At the DFT (PBEsol) level, a (101) slab of tetragonal CaLa2Pd2 [P4/mbm] (12.7 Å thick film) shows a surface formation energy of 1.05 J/m2.

According to DFT (PBEsol), V_{H}^{0} (2-fold site) in monoclinic Cu2H3KO10Se2 [C2/m] (36 atoms/cell) (remark: doubtful) has a M_tot per cell of 3 μB.

According to hybrid DFT (HSE06), Ta substituting for Hf (site 2 of 2) in a sheet of Hf3Ti2Se10 (1 in 6) has a calculated largest energy gap near the Fermi level of 0.480 eV and a calculated HOMO-LUMO gap of 0.000 eV.

According to DFT (LDA), K2HgCl4 [C2/m] has an electron band mass of 0.44 mₑ.

According to MN15-L, cubic IrNb3 [Pm-3n] has an electronic density of states near the Fermi level (within about 0.4 eV) of 0.786 states/eV per atom.

According to DFT (LDA), Pt8Sb [C2/m] has an electronic density of states near the Fermi level (within about 0.4 eV) of 0.965 states/eV per atom.

At the MACE-MPA-0 (machine-learned potential) level, a (100) slab of tetragonal Hf2N4NbTi [I-4m2] (6.6 Å thick film) shows a surface formation energy of 1.30 J/m2.

According to DFT (PBEsol), a (010)-oriented film of Ca2O4V (approximately 14 Å thick, indexed in the ordered unit cell, with Mg on the outermost Ca sites) has an electron affinity (EA) of 3.49 eV.

At the r²SCAN+D3(BJ)-ATM level, a (010) slab of imiterite (Ag2HgS2) (11.8 Å thick film) shows an electron affinity (EA) of 4.66 eV.

According to DFT (r2SCAN), a (100) slab of tetragonal AgBa2O6Sb [I4/m] (8.4 Å thick film) has a surface formation energy of 1.09 J/m2.

According to PET-OMAD-S (machine-learned potential), a (001) slab of monoclinic Br2CsIn [C2/c] (10.0 Å thick film) has a surface formation energy of 0.06 J/m2.

According to hybrid DFT (HSE06), tetragonal AuCa2Sr [P4/mmm] has an electronic density of states near the Fermi level (within about 0.4 eV) of 0.750 states/eV per atom.

At the PET-OMAD-S (machine-learned potential) level, a neutral Mo vacancy (site 3 of 3) in WMo3S6Te2 [Pm] (24-atom cell, from the pure elements) (remark: doubtful: it includes the strain energy of another functional's geometry) shows an energy of formation of 5.35 eV.

At the MACE-MPA-0 (machine-learned potential) level, monoclinic Ta4Ti4W3 [C2/m] shows a formation enthalpy of -0.02 eV/atom.

According to mBEEF, cubic GeS6SiSr2 [Fm-3m] has an average volume per atom of 21.4 Å³ per atom.

At the BEEF-vdW level, V_{Ir}^{0} in rhombohedral Al4IrPd3 [R3] (32-atom host supercell, chemical potentials taken from the elemental phases) (remark: doubtful: it includes the strain energy of another functional's geometry) shows an energy of formation of 2.21 eV.

At the rVV10 level, a two-dimensional crystal of monoclinic CrO6Pd2 [C2/m] (number of layers: 3) shows a work function of 7.36 eV.

According to DFT (PBEsol), monoclinic YNbO4 (yttrium niobate) [P2/c] has a calculated minimum direct band gap of 3.740 eV. In experiments on YNbO4 (C2/c), the band gap is 4.1 eV (powder, absorption edge and luminescence excitation).

According to DFT (PBEsol), a (100) slab of orthorhombic Ag5Se4Sr [Immm] (6.3 Å thick film) has a work function of 4.34 eV.

According to DFT (r2SCAN), Ba8Bi5Te [I-4] has a length of lattice vector a of 10.66 Å and a c of 10.65 Å.

At the DFT (r2SCAN) level, Ti3MoZn2 [Cmmm] shows a Debye temperature derived from elastic moduli of 366.4 K.

According to DFT (PBEsol), a (101) slab of tetragonal CoCuNi4 [P4/mmm] (4.8 Å thick film) has a work function of 4.74 eV.

According to BLYP+U, PrZnSbO [P4/nmm] has a net spin moment of 0.50 Bohr magnetons per atom.

At the DFT (r2SCAN) level, a (10-10) slab of hexagonal CuMgP [P-62m] (21.7 Å thick film) shows a surface formation energy of 1.12 J/m2.

At the DFT (r2SCAN) level, a (110) slab of tetragonal Ni5Pt [P4/mmm] (7.3 Å thick film) shows a net spin moment of 0.70 Bohr magnetons per atom.

At the hybrid DFT (HSE06) level, a (001) slab of orthorhombic Br3K2Tl [Immm] (13.9 Å thick film) shows a surface formation energy of 0.21 J/m2.

At the DFT (PBEsol) level, a (11-20) slab of trigonal Sc2C (discandium carbide) [P-3m1] (8.2 Å thick film) shows a work function of 3.08 eV.

According to DFT (PBEsol), a neutral Co-on-Si antisite (site 1 of 3) in Mn3Co8Si5 [Pm-3m] (32-atom cell, from the pure elements) has an energy of formation of 1.00 eV.

At the AM05 level, tetragonal Al4CuRu [I4/mmm] shows an electronic density of states near the Fermi level (within about 0.4 eV) of 0.470 states/eV per atom.

According to SG4, the (100) surface of Ca2SnO4 [Pbam] (8.6 Å film) (remark: doubtful: it includes the strain energy of another functional's geometry) has a surface formation energy of 1.57 J/m2.

According to hybrid DFT (HSE06), tetragonal Cl5Cs2NbSe [I4mm] has a length of lattice vector a of 7.514 Å, a c of 10.73 Å, a ρ_calc of 3.369 g/cm³, an average nearest-neighbor distance of 2.709 Å and a shortest interatomic distance of 2.316 Å.

At the DFT (r2SCAN) level, V_{Co}^{0} in cubic CoInRhSc [F-43m] (32-atom host supercell, chemical potentials taken from the elemental phases) shows an energy of formation of 0.16 eV.